Calculated properties

rutile MgF₂, +0.8% uniaxial deformation along [110]
functional: r2SCAN meta-GGA
reciprocal of the direction-averaged inverse hole effective mass: 3.106 mₑ

Li₂BiNbO₆ (lithium bismuth niobium oxide) (space group #146)
functional: DFT (PBEsol)
reciprocal of the direction-averaged inverse hole effective mass: 2.066 mₑ

O4 Si1 Ti1 (space group #113)
functional: LAK
reciprocal of the direction-averaged inverse hole effective mass: 1.912 mₑ

ordered Mg₀.₃₇₅Cd₀.₃₇₅Zn₀.₂₅S (space group #12), pressure: 6 GPa
functional: GLLB-SC
reciprocal of the direction-averaged inverse hole effective mass: 0.566 mₑ

ordered In₀.₂Al₀.₈P₀.₄As₀.₆ (space group #160), -1% uniaxial deformation along [0001]
functional: DFT (PBEsol)
reciprocal of the direction-averaged inverse hole effective mass: 0.259 mₑ
E_strained − E_unstrained: 0.911 meV atom⁻¹
uniaxial stress (+ tensile, − compressive): -1.257 GPa

CaHfMoO₆ (calcium hafnium molybdenum oxide) (space group #149)
functional: r2SCAN meta-GGA
reciprocal of the direction-averaged inverse hole effective mass: 4.694 mₑ

ordered CuIn₀.₅Ga₀.₅O₂ (space group #12), +1% uniaxial deformation along [001]
functional: DFT-LDA
remark: doubtful
reciprocal of the direction-averaged inverse hole effective mass: 2.382 mₑ

I2 Se1 (space group #136)
functional: rev-vdW-DF2
reciprocal of the direction-averaged inverse hole effective mass: 0.869 mₑ

ordered Si₀.₂₅Ge₀.₇₅C (space group #215)
functional: AM05
reciprocal of the direction-averaged inverse hole effective mass: 0.461 mₑ

CsPbBr₃ (cesium lead bromide) (space group #221), constrained to the CsPbI₃ lattice
functional: DFT (PBEsol)
reciprocal of the direction-averaged inverse hole effective mass: 0.239 mₑ
lab value: unstrained CsPbBr3 (Pnma): hole mass = 0.24 m_e (single crystal, angle-resolved photoelectron spectroscopy)

Ba₂CaHf₃O₉ (barium calcium hafnium oxide) (space group #65)
functional: r2SCAN meta-GGA
remark: doubtful
reciprocal of the direction-averaged inverse hole effective mass: 1.297 mₑ

Mo2S3Te (space group P3m1), -1.5% biaxial strain in the (0001) plane
functional: PBE+D3(BJ)
reciprocal of the direction-averaged inverse hole effective mass: 1.103 mₑ
E_strained − E_unstrained: 7.142 meV atom⁻¹
mean in-plane normal stress in the tension-positive convention: -3.982 GPa

ordered AlSb₀.₅As₀.₅ (space group #156)
functional: r²SCAN+rVV10
reciprocal of the direction-averaged inverse hole effective mass: 0.263 mₑ

Rb₂HgF₄ (rubidium mercury fluoride) (space group #139), pressure: 2 GPa
functional: r2SCAN meta-GGA
reciprocal of the direction-averaged inverse hole effective mass: 0.814 mₑ

ZnSiO3 (space group Cm), +1% uniaxial strain along [001]
functional: PBE+D3
remark: doubtful
reciprocal of the direction-averaged inverse hole effective mass: 1.444 mₑ

KScHf₂O₆ (potassium scandium hafnium oxide) (space group #38), constrained to the KScTi₂O₆ lattice
functional: r2SCAN meta-GGA
reciprocal of the direction-averaged inverse hole effective mass: 1.580 mₑ

Y₃AlO₆ (yttrium aluminum oxide) (space group #146), -1.2% uniaxial deformation along [11-20]
functional: DFT (PBEsol)
remark: doubtful
reciprocal of the direction-averaged inverse hole effective mass: 2.141 mₑ

Hf1 O4 Si1 (space group #216), +2% (111) biaxial strain, out-of-plane dimension fixed
functional: DFT (PBEsol)
remark: doubtful
reciprocal of the direction-averaged inverse hole effective mass: 1.828 mₑ

TlNaBa₂I₆ (thallium sodium barium iodide) (space group #123)
functional: DFT (PBE)
reciprocal of the direction-averaged inverse hole effective mass: 1.790 mₑ

LiLu₄ScS₈ (lithium lutetium scandium sulfide) (space group #216)
functional: LAK
reciprocal of the direction-averaged inverse hole effective mass: 0.789 mₑ

ordered BiOCl₀.₇₅Br₀.₂₅ (space group #38), +3% (001) biaxial strain, out-of-plane dimension fixed
functional: vdW-DF2
remark: doubtful
reciprocal of the direction-averaged inverse hole effective mass: 1.869 mₑ

ordered Cd₀.₇₅Zn₀.₂₅Te₀.₅Se₀.₅ (space group #35), under uniaxial strain of +1.5% in the [010] direction, other dimensions fixed
functional: DFT-LDA
reciprocal of the direction-averaged inverse hole effective mass: 0.114 mₑ
uniaxial stress (+ tensile, − compressive): 1.240 GPa

B4 Ga1 P5 (space group #8)
functional: DFT (PBE)
remark: doubtful
reciprocal of the direction-averaged inverse hole effective mass: 0.317 mₑ

clinopyroxene MgGeO₃, +2.4% uniaxial deformation along [001]
functional: r2SCAN meta-GGA
reciprocal of the direction-averaged inverse hole effective mass: 2.041 mₑ